HSEsol predicts that the (010) surface of InAl2As3 (space group Imm2) (6.2 Å film) has an ionization energy of 5.65 eV.
Experiment gives MgO (Fm-3m) an ionisation energy of 9.1 eV (UPS). r2SCAN+D4 predicts that the (110) zinc-blende magnesia surface (6.5 Å thick layer) has an ionization energy of 5.83 eV.
HSE06@PBE predicts that a freestanding sheet of antimony(III) sulfide (space group C2/m, monoclinic) (1 ML) has an ionization energy of 6.49 eV.
LDA gives the (11-20) surface of NaBiTe2 (space group R3m) (10.5 Å film) an ionization energy of 5.16 eV.
r2SCAN+D3(BJ) predicts that the (100) In5P3Sb2 surface (space group Imm2, orthorhombic) (6.5 Å thick layer) has an ionization energy of 5.19 eV.
GGA-PBE predicts that the (11-20) SnGeSeTe surface (space group R3m, rhombohedral) (8.4 Å thick layer) has an ionization energy of 4.60 eV.
HSE06 predicts that the (10-10) indium(III) nitride surface (6.1 Å thick layer) has an ionization energy of 5.71 eV.
In the lab, SiO2 (amorphous) shows an ionisation energy of 9.4 eV. GGA-PBEsol gives the (100) surface of SiO2 (space group P21) (4.4 Å film) an ionization energy of 8.36 eV.
As measured, GaAs (F-43m) has an ionisation energy of 5.47 eV ((110) face). r²SCAN gives the (110) surface of SC16 GaAs (space group Pa-3) (9.7 Å film) an ionization energy of 4.90 eV.
revTPSS predicts that a slab model of the (001) surface of indium tantalate (thickness t ≈ 8 Å) has an ionization energy of 6.58 eV.
PBE+D3(BJ) predicts that the (11-20) magnesium germanium nitride surface (space group P3m1, trigonal) (9.7 Å thick layer) has an ionization energy of 4.65 eV.
GGA-PBEsol predicts that the (100) In2AlNAs2 surface (space group Imm2, orthorhombic) (3.8 Å thick layer) has an ionization energy of 4.92 eV.
LDA predicts that the (11-20) Ga2AlAs3 surface (space group P3m1, trigonal) (4.0 Å thick layer) has an ionization energy of 5.41 eV.
PBE+D3(BJ) predicts that a freestanding sheet of Bi5SbTe9 (space group Cm, monoclinic) (1 ML) has an ionization energy of 5.25 eV.
In the lab, PbTe (Fm-3m) shows an ionisation energy of 5 eV (photoemission threshold). LAK predicts that the (001) rock-salt lead(II) telluride surface (space group Fm-3m, cubic) (16.1 Å thick layer) has an ionization energy of 4.55 eV.
GGA-PBE predicts that a freestanding sheet of Sn2S3Se has an ionization energy of 6.22 eV.